Simulation summary

Within PBEsol, MgHg3SSe2Te in Cm, #8 (biaxial ε∥ = +1.2%, (100) plane) is found to have a strain energy per atom of 2.044 meV/atom and a mean in-plane stress σ∥ (positive = tensile) of 0.955 GPa. Within PBEsol, Na2MgSnTe4 in P2/m, #10 is found to have a theoretical band gap Eg of 0.0 eV. Within PBEsol, MgCu2Zn in P4/mmm, #123 is found to have a bulk modulus of 102 GPa. Within PBEsol, columbium (+2% (001) biaxial strain, out-of-plane dimension fixed) is found to have a theoretical band gap Eg of 0.0 eV. Measurements on unstrained Nb (Im-3m) find a band gap of 0 eV (a metal, no gap). Hg2Zn3S2Te3 in Imm2, #44 (uniaxially strained by -1% along [100]) was studied in Stillinger-Weber (force field), where its strain energy per atom equals 0.512 meV/atom and its applied uniaxial stress (σ > 0 for tension) equals -0.620 GPa. Within evGW0@r2SCAN, HgBe3S2Se2 in Pmm2 is found to have a theoretical direct band gap of 2.824 eV. Within PBEsol+U, Ti3CO8 in P1, #1 is found to have a theoretical band gap Eg of 3.5 eV. GaAl6P3As4 in C2/m, #12 was studied in PBEsol, where its unit-cell parameter a equals 12.15 angstrom, its cell parameter along the b axis equals 3.627 angstrom, its unit-cell parameter c equals 11.00 angstrom, its mass per unit volume equals 4.292 g/cm3, its average nearest-neighbor distance equals 2.536 angstrom and its conventional-cell β equals 94.99 °. Ca2SnS3 in Immm was studied in PBEsol, where its reciprocal of the direction-averaged inverse hole effective mass equals 0.276 m_0, its isotropic shear modulus μ (Hill approximation) equals 35.12 GPa, its Young's modulus (Voigt–Reuss–Hill average) equals 88.50 GPa, its maximum phonon frequency at Γ (simulation cell) equals 245.8 cm^-1, its Poisson's ratio (Hill) equals 0.260 and its longitudinal wave velocity of the polycrystalline aggregate equals 5.526 km/s. Within WC, HfTiMnRu in P4mm, #99 is found to have a magnetization M of 0.1 μB/atom. Within PBEsol, Mg4As2O in I4/mmm (remark: doubtful) is found to have a reciprocal of the direction-averaged inverse hole effective mass of 0.353 m_0. MgZnGe2O6 in C2/c, #15 was studied in evGW0@PBEsol, where its theoretical band gap Eg equals 5.0 eV. SnPb3O4 in I4mm, #107 was studied in PBEsol (remark: doubtful: it relaxed to a cell whose proportions differ from the given one's by over 8%), where its formation energy from the elements equals -1.2 eV atom⁻¹. LaScGeO5 in C2/c, #15 was studied in PBEsol, where its electron effective mass equals 0.49 m_0. Within AM05, W2V4C5Si in P3m1, #156 is found to have an average DOS within approximately ±0.4 eV of the Fermi level of 0.654 states/eV per atom. Within PBEsol, Sn7C3 in Imm2, #44 is found to have a volume per atom of 22 Å³ per atom. Within PBEsol, LaHfAu2Ga2 in P-6m2, #187 is found to have a wavenumber of the lowest-lying optical phonon at the Brillouin zone centre (negative if imaginary) of 73.91 cm^-1, an e-ph resistivity at 300 K (I ∥ ab) of 40.74 uOhm cm, a ρph(300 K) along c of 52.73 uOhm cm, an electron-phonon coupling constant λ of 0.489 and a mean free path le of conduction electrons at 300 K of 4.716 nm. AlNb2GaSb2 in P-4m2, #115 was studied in PBEsol, where its theoretical band gap Eg equals 0.0 eV. CaMnSn in P4/nmm, #129 was studied in r2SCAN (remark: not the ground state), where its mass per unit volume equals 4.611 g/cm3, its average nearest-neighbor distance equals 2.987 angstrom, its unit-cell parameter a equals 4.533 angstrom, its unit-cell parameter c equals 7.492 angstrom and its average distance from the Mn site to its 4 nearest neighbors equals 2.831 angstrom. Experimentally, it has a = 4.484, c = 7.507 Å (diffraction). Within PET-OMAD-S (machine-learned potential), Ga2TeSe in R-3m, #166 is found to have an isotropic shear modulus μ (Hill approximation) of 21.55 GPa, a Young's modulus (Voigt–Reuss–Hill average) of 57.57 GPa, an elastic stiffness c11 of 89.08 GPa, an elastic stiffness c12 of 45.73 GPa, an elastic stiffness c13 of 41.87 GPa and an elastic stiffness c33 of 89.25 GPa. ZnIn3AsS4 in P1, #1 was studied in r2SCAN, where its ε(0) equals 10. SrCO3 in R3m was studied in BEEF-vdW, where its volume per atom equals 14 Å³ per atom. In experiments on SrCO3 (Pnma), the volume is 12.95 Å³/atom (diffraction). wurtzite boron monophosphide was studied in HSE06, where its theoretical band gap Eg equals 1.7 eV. In experiments on BP (F-43m), the band gap is 2.0 eV (300 K). cadmium monoxide in I4/m, #87 was studied in HSE06, where its theoretical direct band gap equals 1.613 eV. Experimentally, CdO (rock salt, Fm-3m) has a smallest direct gap of 2.3 eV. RuPt in P-3m1, #164 was studied in PET-OMat-S (machine-learned potential), where its formation energy from the elements equals 0.0 eV atom⁻¹. Mg4BiSbAs2O12 in Amm2, #38 was studied in mBEEF, where its formation energy from the elements equals -2.1 eV atom⁻¹. Ga2SnTe4 in C2/m was studied in r2SCAN (remark: doubtful: this method may have relaxed the cell to another structure than the given one), where its bulk modulus equals 20 GPa. SrCaS2O8 in R-3 was studied in SevenNet-0 (machine-learned potential), where its isotropic shear modulus μ (Hill approximation) equals 23.04 GPa, its Young's modulus (Voigt–Reuss–Hill average) equals 60.27 GPa, its elastic stiffness c11 equals 86.62 GPa, its elastic stiffness c12 equals 47.36 GPa, its elastic stiffness c13 equals 37.14 GPa and its elastic stiffness c33 equals 63.36 GPa. 15R-SiC in R3m was studied in DD-PBE0, where its theoretical direct band gap equals 4.308 eV. In the lab, SiC (3C, F-43m) shows a smallest direct gap of 6.0 eV (298 K). W2IrPt in I4/mmm, #139 was studied in PET-OMat-S (machine-learned potential), where its Debye characteristic temperature from elastic data equals 374.7 K. Within PBEsol, CsBi2F7 in Cmmm, #65 (P = 2.5 GPa) (remark: without LO-TO splitting) is found to have a highest Γ-point phonon frequency of 470 cm^-1. Within r2SCAN+D3(BJ), Sr2CdI6 in P-31m (at 1.5 GPa) is found to have a volume per atom of 39 Å³ per atom.